Calculated properties

| Formula | Space group | System | Theory | Remark | net magnetic moment μ [μB per atom] | experimental value |
|---|---|---|---|---|---|---|
| rhombohedral LaFeO3 | No. 167 | +2% uniaxial strain parallel to [11-20] | hybrid DFT (HSE06) | doubtful: the cells may differ in a second way, such as a distortion that only some of them made, so their differences needn't come from the stated change | 1.00 | unstrained LaFeO3 (orthorhombic perovskite, Pnma): saturation moment per atom = 0.0088 μB (single crystal, in a saturating field, weak ferromagnetic moment of canted antiferromagnet, bulk) |
| RuFe2ZnC | No. 123 | +3.6% uniaxial strain parallel to [001] | WC | - | 0.78 | - |
| Lu2IrCo | No. 123 | - | DFT (r2SCAN) | - | 0.14 | - |
| Mn2CoIn | No. 216 | (001) biaxial strain, ε = +1.2% | DFT-PBEsol | doubtful | 0.47 | unstrained Mn2CoIn (F-43m): saturation moment per atom = 0.475 μB (polycrystal, 5 K, SQUID) |
| MnSn2 | No. 123 | - | DFT (r2SCAN) | not the ground state | 1.30 | - |
| Hf2VS6 | R-3 | +3% biaxial strain in the (0001) plane | r2SCAN+D3(BJ) | - | 0.12 | - |
| UFeS3 | No. 63 | - | DFT (LDA) | - | 0.40 | - |
| Pt2PdNi4 | No. 160 | ferromagnetic configuration | HSEsol | - | 0.65 | - |
| Mn2GeCl6 | No. 12 | - | DFT (LDA) | - | 1.11 | - |
| VAu2 | Cmcm | - | MS-PBEl | - | 0.00 | - |
| Ti2Cd | No. 194 | - | hybrid DFT (HSE06) | - | 0.71 | - |
| Ni3Co2 | No. 65 | - | BEEF-vdW | - | 1.08 | - |
| ScBiFe2O6 | R3 | spins ferromagnetic | DFT (r2SCAN) | - | 1.00 | - |
| MgFeCl6 | No. 148 | antiferromagnetic order between adjacent (10-11) planes | DFT (r2SCAN) | - | 0.00 | - |
| Li4CoN2 | No. 71 | - | DFT-PBEsol | - | 0.20 | - |
| paramontroseite VO2 | Pnma | +1% uniaxial strain along [001] | BEEF-vdW | - | 0.33 | - |
| TiAg2Pt | No. 123 | - | DFT (LDA) | - | 0.21 | - |
| MnTiVO4 | No. 8 | (010) biaxial strain, ε = +1.6% | v2-sregTM | - | 0.39 | - |
| PtPdCo6Si4 | No. 6 | - | DFT (r2SCAN) | - | 0.39 | - |
| C6H23N3NiO7Se | No. 2 | - | r2SCAN+rVV10 | - | 0.05 | - |
| RuGaCl6 | No. 148 | (0001) biaxial strain, ε = -3% | hybrid DFT (HSE06) | - | 0.12 | - |
| LiY2RuO6 | No. 12 | - | DFT (r2SCAN) | - | 0.30 | - |
| Rb2RuF6 | No. 164 | - | DFT (LDA) | - | 0.22 | - |
| CsIrF6 | R-3m | +1.5% uniaxial strain along [0001] | WC | - | 0.25 | - |